compound, symmetry, case, method, remark, result, experiment
LaBi2FeO6, R3, -, r2SCAN, -, lattice parameter a 5.955 Å; lattice parameter c 14.61 Å; density 7.868 g/cm3; average nearest-neighbor distance ⟨dNN⟩ 2.138 Å; d_min(Fe–first shell) 2.003 Å; longest Fe bond length in the first coordination shell 2.167 Å, -
WCoGe₂Si₂, "P4/mmm, no. 123", -, PBE, -, "near-Fermi-level density of states (DOS, window half-width ≈ 0.2 eV) 0.298 states/eV per atom", -
ZnS (zinc sulfide), "P6₃/mmc, no. 194", -, MACE-MPA-0 (machine-learned potential), -, bulk elastic modulus 93 GPa, "ZnS (cubic, F-43m): bulk modulus 76.5 GPa (single crystal, 293 K, from single-crystal elastic constants)"
Zn2ScAl3O8, R-3m, +1.6% biaxial strain in the (0001) plane, HSE06, -, calculated minimum direct band gap 5.327 eV, -
GeSi₅N₈, "I4̄, no. 82", +3% biaxial strain in the (001) plane, SevenNet-l3i5 (machine-learned potential), -, V/N 10.3 Å3/atom, -
LaGaSe₃, "Imma, no. 74", -, PET-OMAD-S (machine-learned potential), -, ΔE (vs. R3̄c phase) 8.04 meV atom⁻¹, -
cubic strontium titanate, -, at 2 GPa, PBEsol, without LO-TO splitting, highest Γ-point phonon frequency 545 cm^-1, "SrTiO3 (cubic perovskite, Pm-3m) at ambient pressure: highest zone-centre phonon 544 cm⁻¹ (single crystal, 300 K, infrared ellipsometry)"
ScInYN3, P-3m1, -, PBE, -, density 6.146 g/cm3; average nearest-neighbor distance ⟨dNN⟩ 2.346 Å; lattice parameter a 3.347 Å; lattice parameter c 16.19 Å; mean Y-site bond distance (CN = 6) 2.390 Å, -